Simulation summary

Calculations on CoPdCu2In (P3m1) (on the lattice of CoPdAu2In) with SCAN yield a net magnetic moment of 0.4 μB per atom.
Calculations on the Ti-Pd-Cu compound TiPdCu (I4mm) with PET-MAD-S 1.6 (machine-learned potential) yield a shear modulus (Hill average) of 43.26 GPa, a Young's modulus (Hill average) of 118.0 GPa, an elastic constant C11 of 158.5 GPa, an elastic constant C12 of 145.7 GPa, an elastic constant C13 of 112.0 GPa and an elastic constant C33 of 247.8 GPa.
Calculations on strontium zirconium oxide (Pnma) with r2SCAN+D3(BJ) yield a volume of 14 Å³ per atom. In experiments on it, the volume is 13.79 Å³/atom (diffraction).
Calculations on HgZn4S2Se3 (R3m) with r2SCAN+rVV10 yield a hole mass (harmonic mean over directions) of 0.338 m_e.
With rMS-RPBEl, we obtain for the Ta-Pt compound TaPt (R-3m) a formation energy of -0.4 eV per atom.
Calculations on the Mg-Cd-In-Bi compound MgCdInBi (Pmmm) with DFT-PBEsol yield a formation energy of 0.0 eV per atom.
Calculations on Sr6Te4SSe (C2/m) with PET-OMAD-S (machine-learned potential) yield a shear modulus (Hill average) of 23.46 GPa, a Young's modulus (Hill average) of 58.33 GPa, a highest zone-centre vibration of the computed cell of 180.2 cm⁻¹, an energy of mixing from Sr6S5Se and Sr6Te5Se in the C2/m structure of 19.96 meV/atom, a Poisson's ratio (Hill average) of 0.243 and a longitudinal speed of sound in a polycrystal of 3.809 km/s.
With DFT-HSE06, we obtain for niobium cobalt silicide (NbCoSi) (F-43m) (+4.5% uniaxial strain along [111]) a calculated smallest direct gap of 1.673 eV.
With DFT-r2SCAN, we obtain for LaCuPdAu (Pmmm) a volume of 20 Å³ per atom.
Calculations on sodium strontium aluminum hydride (NaSrAlH6) (F-43m) (+4.5% shear strain between [001] and [110]) with DFT-r2SCAN (remark: without LO-TO splitting) yield a highest zone-center phonon frequency of 1586 cm⁻¹.
Calculations on manganese iridium cobalt germanide (MnIrCoGe) (F-43m) with DFT-PBEsol yield a bulk modulus of 235 GPa.
With PET-MAD-S 1.6+D3(BJ) (machine-learned potential), we obtain for AgNCO (P21/m) (-4.5% uniaxial strain along [100]) a volume of 14 Å³ per atom. In the lab, unstrained AgNCO (P21/m) shows a volume of 14.89 Å³/atom (diffraction).